Computed values

TiFeCoGe in F4̄3m, no. 216 (fixed CrFeCoGe cell) was studied in LDA, where its net magnetic moment μ equals 0.2 μ_B/atom.

Within r2SCAN+rVV10, CoMn₃ in P4/nmm, no. 129 (remark: doubtful: the cells may be in different spin or electronic states, so their differences needn't come from the stated change) is found to have an electronic DOS in a window of about ±0.2 eV centered on the Fermi energy of 1.037 states/eV per atom and a spin polarisation in the vicinity of the Fermi level of -14.07 %.

LaFeGa₅ in P4/mmm, no. 123 was studied in PBEsol+SOC (remark: not the ground state; doubtful), where its electronic DOS in a window of about ±0.2 eV centered on the Fermi energy equals 0.487 states/eV per atom.

Within SG4, HfTa₃W₄ in P4/mmm, no. 123 is found to have a volume of 17 Å³/atom.

Within r2SCAN, TiSnPt2S8 in C2/m (+1.6% uniaxial strain along [001], other dimensions held) is found to have a computed band gap Eg of 0.6 eV.

Sc3Ag3VSe8 in R-3m was studied in PBEsol, where its net magnetic moment μ equals 0.1 μ_B/atom.

Within PBEsol, WMoC in Pca21 is found to have an electronic DOS in a window of about ±0.4 eV centered on the Fermi energy of 0.519 states/eV per atom.

Within PBEsol, Ru₃Co₄Ag in Cm, no. 8 is found to have a ρ of 10.86 g/cm^3, an average nearest-neighbor distance of 2.473 Å, a unit cell dimension a of 9.660 Å, a b lattice parameter of 2.646 Å, a c-axis length of 8.889 Å and a β (conventional cell) of 119.5 °.

Within optB88-vdW, WMg₆ in Fm3̄m, no. 225 is found to have a volume of 22 Å³/atom.

YScCu₂O₄ in P3̄m1, no. 164 ((0001) biaxial strain, ε = -3.6%) was studied in PBEsol, where its electron effective mass equals 0.91 m₀.

LiCoN in Pmn2₁, no. 31 ((010) in-plane biaxial strain of +4.5%, no out-of-plane cell relaxation) was studied in r2SCAN, where its electronic DOS in a window of about ±0.2 eV centered on the Fermi energy equals 0.581 states/eV per atom, its ΔE vs. the undeformed cell equals 27.90 meV/atom and its mean in-plane stress σ∥ (positive = tensile) equals 9.941 GPa.

Within r2SCAN+D3(BJ), VW3S4Te4 in Pm is found to have an average V-site bond length (6 nearest neighbors) of 2.518 Å.

Within PBEsol+D3(BJ), Rb₂KCu₃P₂ in R3̄m, no. 166 is found to have a computed smallest direct gap of 1.300 eV.

Within r2SCAN+D3(BJ), C₂H₂N₂S in Pnma, no. 62 is found to have a ρ of 1.462 g/cm^3, an average nearest-neighbor distance of 1.191 Å, a unit cell dimension a of 9.784 Å, a b lattice parameter of 6.042 Å, a c-axis length of 6.618 Å and a first-shell ⟨d⟩ at the S site of 1.659 Å.

Within SCAN, NaAgH₂S₂ in Pm, no. 6 (remark: doubtful: it includes the strain energy of another functional's geometry) is found to have an enthalpy of formation of -0.5 eV/atom.

P₄S₉ in P2₁/c, no. 14 (+2% strain applied along the [100] axis) was studied in rVV10 (remark: doubtful), where its mh* (harmonic average over directions) equals 3.488 m₀.

HfZn in P4/nmm, no. 129 was studied in LDA, where its electronic DOS in a window of about ±0.2 eV centered on the Fermi energy equals 0.615 states/eV per atom and its mean Fermi speed equals 4.082 10⁵ m/s.

Within r2SCAN, Ti2SnP in P63/mmc is found to have an optical reflectance for 589 nm light of 49.10 %, a refractive index at 589 nm of 3.203, an Im(ñ) at 589 nm of 2.740, a refractive index at 193 nm of 1.252 and an Im(ñ) at 193 nm of 2.420.

CdMn₃Se₂Te₂ in R3m, no. 160 (at a pressure of 0.5 GPa) was studied in PBEsol (remark: not the ground state), where its net magnetic moment μ equals 1.8 μ_B/atom.

Hf₃S₅Te in P31m, no. 157 was studied in vdW-DF-cx, where its enthalpy of formation equals -1.6 eV/atom.

Within r2SCAN, NbP₂ in C2/m, no. 12 ((001) biaxial strain, ε = +3%) is found to have a unit cell dimension a of 9.137 Å, a b lattice parameter of 3.393 Å, a c-axis length of 7.480 Å, a ρ of 5.136 g/cm^3, an average nearest-neighbor distance of 2.484 Å and a shortest bond length from P to its first coordination sphere of 2.216 Å. In the lab, unstrained NbP2 (C2/m) shows a density of 5.392 g/cm³ (X-ray).

MoW₃S₇Te in P3m1, no. 156 was studied in LDA, where its computed smallest direct gap equals 0.907 eV.

Within PET-OMAD-S+D3(BJ) (machine-learned potential), SrHgGeSe4 in Ama2 (at 3 GPa) is found to have a volume of 24 Å³/atom. As measured, SrHgGeSe4 (Ama2) at ambient pressure has a volume of 27.61 Å³/atom (293 K, diffraction).

CuTaVO₆ in P1, no. 1 was studied in r2SCAN (remark: not the ground state), where its net magnetic moment μ equals 0.1 μ_B/atom.

Within PET-OMat-S (machine-learned potential), MgSnC₂N₄ in R3̄m, no. 166 is found to have a volume of 14 Å³/atom.

Within PET-MAD-S 1.6 (machine-learned potential), Ag₉NTe₃ in Pm3̄m, no. 221 (remark: without LO-TO splitting) is found to have a highest phonon wavenumber at q = 0 (without LO–TO splitting) of 218 1/cm.

In2Zr2Se3S3 in Pm (+3% biaxial strain in the (001) plane) was studied in HSE06, where its volume equals 26 Å³/atom.

Ga₅Al₃Sb₈ in R3m, no. 160 was studied in r2SCAN, where its unit cell dimension a equals 4.354 Å, its c-axis length equals 85.19 Å, its ρ equals 4.999 g/cm^3 and its average nearest-neighbor distance equals 2.661 Å.

Within WC, CoRuAs in F4̄3m, no. 216 is found to have an enthalpy of formation of 0.0 eV/atom.

Si3C4 in C2/m was studied in HSE06, where its computed band gap Eg equals 1.6 eV.

NbRuO₄ in Cmmm, no. 65 was studied in PBEsol, where its electronic DOS in a window of about ±0.2 eV centered on the Fermi energy equals 0.703 states/eV per atom.

Within r2SCAN, triclinic Mg₂V₂O₇ ((001) biaxial strain, ε = +3%) (remark: doubtful) is found to have a mh* (harmonic average over directions) of 2.442 m₀.